Calculated properties

NaNCO (R3m), -1.5% biaxial strain in the (0001) plane | r2SCAN | a: 3.508 Å | unit-cell edge length c: 15.18 Å | density: 2.003 g/cm^3 | mean nearest-neighbour distance: 1.501 Å | min. N–1NN distance: 1.185 Å | longest N–neighbour distance in the first coordination sphere: 1.185 Å; vs expt.: unstrained NaNCO (F5_1 type, R3m): density = 1.937 g/cm³; unstrained NaNCO (R3m): a = 3.576, c = 15.1 Å
L12 Ni3Ge (Pm-3m), +1.6% uniaxial strain along [111] | PBEsol | a: 3.534 Å | density: 9.356 g/cm^3 | mean nearest-neighbour distance: 2.482 Å | min. Ge–1NN distance: 2.482 Å | longest Ge–neighbour distance in the first coordination sphere: 2.516 Å | strain averaged over the two transverse directions: -0.403 %; vs expt.: unstrained Ni3Ge (L1_2, Pm-3m): a = 3.56 Å
lithium nitrate (#167), (0001)-plane biaxial strain: +0.8% | PBEsol | a: 4.726 Å | unit-cell edge length c: 14.84 Å | density: 2.394 g/cm^3 | mean nearest-neighbour distance: 1.438 Å | min. O–1NN distance: 1.261 Å | longest O–neighbour distance in the first coordination sphere: 1.261 Å; vs expt.: unstrained LiNO3 (G0_1 type, R-3c): a = 4.68, c = 15.23 Å; unstrained LiNO3 (R-3c): density = 2.38 g/cm³ (given as specific gravity)
VNbCN (#156) | PBEsol | a: 2.921 Å | unit-cell edge length c: 5.221 Å | density: 7.311 g/cm^3 | mean nearest-neighbour distance: 2.102 Å
scandium indium nitride Sc₂InN₃ (#139), (001)-plane biaxial strain: -0.75% | PBEsol | a: 3.178 Å | unit-cell edge length c: 13.76 Å | density: 5.898 g/cm^3 | mean nearest-neighbour distance: 2.217 Å | min. N–1NN distance: 2.202 Å | longest N–neighbour distance in the first coordination sphere: 2.363 Å
GaBP₂ (#156), (0001)-plane biaxial strain: +3.6% | PBEsol | a: 3.614 Å | unit-cell edge length c: 5.855 Å | density: 3.573 g/cm^3 | mean nearest-neighbour distance: 2.104 Å | min. P–1NN distance: 1.979 Å | longest P–neighbour distance in the first coordination sphere: 2.342 Å
rhombohedral BTO, uniaxial strain ε = +1.5% along [0001] | PBEsol | a: 5.625 Å | unit-cell edge length c: 7.027 Å | density: 6.033 g/cm^3 | mean nearest-neighbour distance: 2.058 Å | min. Ba–1NN distance: 2.772 Å | longest Ba–neighbour distance in the first coordination sphere: 2.931 Å; vs expt.: unstrained BaTiO3 (R3m): a = 5.656, c = 6.953 Å (diffraction); unstrained BaTiO3 (tetragonal, P4mm): density = 6.02 g/cm³ (calculated from crystal structure)
barium mercury oxide BaHgO₂ (#166) | PBEsol | a: 4.093 Å | unit-cell edge length c: 19.31 Å | density: 6.576 g/cm^3 | mean nearest-neighbour distance: 2.149 Å; vs expt.: a = 4.099, c = 19.355 Å (powder, diffraction)
hexagonal lanthana (#164), P = 5 GPa | PBEsol | a: 3.879 Å | unit-cell edge length c: 5.877 Å | density: 7.063 g/cm^3 | mean nearest-neighbour distance: 2.395 Å | min. La–1NN distance: 2.331 Å | longest La–neighbour distance in the first coordination sphere: 2.653 Å; vs expt.: La2O3 (P-3m1) at ambient pressure: density = 6.58 g/cm³; La2O3 (hexagonal, P-3m1) at ambient pressure: a = 3.937, c = 6.13 Å
rock-salt lutetium monosulfide | PBEsol | a: 5.307 Å | density: 9.199 g/cm^3 | mean nearest-neighbour distance: 2.654 Å | min. Lu–1NN distance: 2.654 Å | longest Lu–neighbour distance in the first coordination sphere: 2.654 Å; vs expt.: a = 5.323 Å (cubic)
ordered Si₀.₅Ge₀.₂₅Sn₀.₂₅ (#115) | PBEsol | a: 4.075 Å | unit-cell edge length c: 5.789 Å | density: 4.276 g/cm^3 | mean nearest-neighbour distance: 2.469 Å | min. Ge–1NN distance: 2.438 Å | longest Ge–neighbour distance in the first coordination sphere: 2.438 Å
ordered InP₀.₅As₀.₅ (#122) | PBEsol | a: 5.984 Å | unit-cell edge length c: 11.96 Å | density: 5.204 g/cm^3 | mean nearest-neighbour distance: 2.572 Å
α-GeTe (R3m), at 1 GPa | r2SCAN | a: 4.167 Å | unit-cell edge length c: 10.81 Å | density: 6.136 g/cm^3 | mean nearest-neighbour distance: 2.808 Å | min. Te–1NN distance: 2.808 Å | longest Te–neighbour distance in the first coordination sphere: 3.230 Å; vs expt.: GeTe (R3m) at ambient pressure: density = 6.14 g/cm³; GeTe (rhombohedral distorted rocksalt, R3m) at ambient pressure: a = 4.165, c = 10.67 Å (309 K, hexagonal setting, neutron powder diffraction)
O3-NaRhO₂ | PBEsol | a: 3.122 Å | unit-cell edge length c: 15.23 Å | density: 6.119 g/cm^3 | mean nearest-neighbour distance: 2.138 Å | min. O–1NN distance: 2.060 Å | longest O–neighbour distance in the first coordination sphere: 2.060 Å; vs expt.: a = 3.097, c = 15.527 Å (diffraction)
AlBN₂ (#115), (110)-plane biaxial strain: +2% | PBEsol | a: 2.797 Å | unit-cell edge length c: 4.211 Å | density: 3.319 g/cm^3 | mean nearest-neighbour distance: 1.704 Å | min. Al–1NN distance: 1.859 Å | longest Al–neighbour distance in the first coordination sphere: 1.859 Å
AlB2N2P (I-4m2) | PBEsol | a: 2.969 Å | unit-cell edge length c: 12.66 Å | density: 3.203 g/cm^3 | mean nearest-neighbour distance: 1.765 Å
Li3Sb (Fm-3m), at 1.5 GPa | r2SCAN | a: 6.449 Å | density: 3.530 g/cm^3 | mean nearest-neighbour distance: 2.793 Å | min. Li–1NN distance: 2.793 Å | longest Li–neighbour distance in the first coordination sphere: 2.793 Å | volume strain εV: -3.731 %; vs expt.: Li3Sb (Fm-3m) at ambient pressure: a = 6.572 Å (powder); Li3Sb (β, Fm-3m) at ambient pressure: density = 3.34 g/cm³ (X-ray density)
ordered Si₀.₅Sn₀.₅ (#186) | r2SCAN | a: 4.238 Å | unit-cell edge length c: 6.989 Å | density: 4.484 g/cm^3 | mean nearest-neighbour distance: 2.600 Å | min. Si–1NN distance: 2.600 Å | longest Si–neighbour distance in the first coordination sphere: 2.614 Å
rock-salt scandium arsenide, P = 2 GPa | PBEsol | a: 5.374 Å | density: 5.132 g/cm^3 | mean nearest-neighbour distance: 2.687 Å | min. Sc–1NN distance: 2.687 Å | longest Sc–neighbour distance in the first coordination sphere: 2.687 Å | volume strain εV: -2.041 %; vs expt.: ScAs (NaCl type, Fm-3m) at ambient pressure: a = 5.487 Å
rock-salt BaS (Fm-3m), +0.75% biaxial strain in the (111) plane | PBEsol | a: 6.358 Å | density: 4.379 g/cm^3 | mean nearest-neighbour distance: 3.179 Å | min. Ba–1NN distance: 3.179 Å | longest Ba–neighbour distance in the first coordination sphere: 3.179 Å | perpendicular strain ε⊥ along the (111) normal: -0.724 %; vs expt.: unstrained BaS (Fm-3m): density = 4.25 g/cm³ (given as specific gravity); unstrained BaS (NaCl (B1) type, Fm-3m): a = 6.381 Å
beta-LiAl (Fd-3m), -3% uniaxial strain along [111] | PBEsol | a: 6.269 Å | density: 1.830 g/cm^3 | mean nearest-neighbour distance: 2.648 Å | min. Li–1NN distance: 2.636 Å | longest Li–neighbour distance in the first coordination sphere: 2.741 Å | strain averaged over the two transverse directions: 0.291 %; vs expt.: unstrained LiAl (δ (B32), Fd-3m): a = 6.38 Å; unstrained LiAl (δ, cubic, Fd-3m): density = 1.725 g/cm³
hexagonal lanthanum oxysulfide, P = 16 GPa | PBEsol | a: 3.879 Å | unit-cell edge length c: 6.564 Å | density: 6.637 g/cm^3 | mean nearest-neighbour distance: 2.433 Å | min. S–1NN distance: 2.874 Å | longest S–neighbour distance in the first coordination sphere: 2.874 Å; vs expt.: La2O2S (P-3m1) at ambient pressure: density = 5.87 g/cm³ (293 K); La2O2S (P-3m1) at ambient pressure: a = 4.049, c = 6.939 Å (single crystal)
PtS (P42/mmc) | PBEsol | a: 3.470 Å | unit-cell edge length c: 6.066 Å | density: 10.32 g/cm^3 | mean nearest-neighbour distance: 2.305 Å | min. Pt–1NN distance: 2.305 Å | longest Pt–neighbour distance in the first coordination sphere: 2.305 Å; vs expt.: a = 3.47, c = 6.11 Å (cooperite, tetragonal), density = 10.04 g/cm³ (298 K)
Ba2N (R-3m) | r2SCAN | a: 4.013 Å | unit-cell edge length c: 22.95 Å | density: 4.492 g/cm^3 | mean nearest-neighbour distance: 2.754 Å | min. N–1NN distance: 2.754 Å | longest N–neighbour distance in the first coordination sphere: 2.754 Å; vs expt.: a = 4.029, c = 22.425 Å (293 K, diffraction)